{"formula": "Rh2FeS4", "sg": "P-1, #2", "xc": "HISS", "remark": "doubtful: the cell isn't fully relaxed", "max. atomic spin moment m_s [μ_B]": 3.530}
{"formula": "NiMg2O3", "sg": "Immm, #71", "xc": "DFT-HSE06", "max. atomic spin moment m_s [μ_B]": 1.682}
{"formula": "CrSiO3", "sg": "Pmma, #51", "xc": "PBEsol+SOC", "remark": "not the ground state", "max. atomic spin moment m_s [μ_B]": 3.580, "magnitude of the largest atomic orbital magnetic moment [μ_B]": 0.014}
{"formula": "FeCuO2", "sg": "P6_3/mmc, #194", "case": "udud magnetic order", "xc": "DFT-r2SCAN", "remark": "doubtful: it relaxed to a cell whose proportions differ from the given one's by over 8%", "max. atomic spin moment m_s [μ_B]": 4.061, "energy relative to the FM-initialized state [meV per Fe atom]": -13.08, "experimental value": "FeCuO2 (R-3m): ordered moment 4.4 μB (for Fe, by neutron diffraction)"}
{"formula": "VSn3S7Se", "sg": "P3m1", "xc": "HSE06+D3(BJ)", "max. atomic spin moment m_s [μ_B]": 1.173}
{"formula": "SrNi2O3", "sg": "Cmmm", "xc": "DFT-HSE06", "max. atomic spin moment m_s [μ_B]": 0.001}
{"formula": "AlTiO3", "sg": "R3m, #160", "xc": "Hartree-Fock", "max. atomic spin moment m_s [μ_B]": 0.930, "median energy of optical transitions [eV]": 22.06}
{"formula": "MnN2S2", "sg": "P-3m1, #164", "xc": "rev-vdW-DF2", "max. atomic spin moment m_s [μ_B]": 2.772}
{"formula": "SnPd4U", "sg": "F-43m, #216", "xc": "PBEsol+SOC", "remark": "doubtful", "max. atomic spin moment m_s [μ_B]": 0.002}
{"formula": "C12H14MnN4O14", "sg": "P-1", "xc": "LDA+U", "max. atomic spin moment m_s [μ_B]": 3.953}
{"formula": "TiNiO3", "sg": "R3c", "xc": "PBEsol+SOC", "remark": "not the ground state", "max. atomic spin moment m_s [μ_B]": 1.495, "magnitude of the largest atomic orbital magnetic moment [μ_B]": 0.124, "experimental value": "TiNiO3 (R-3): ordered moment 2.3 μB (for Ni, neutron diffraction)"}
{"formula": "EuHCl", "sg": "P4/nmm, #129", "xc": "DFT-PBEsol", "max. atomic spin moment m_s [μ_B]": 6.635}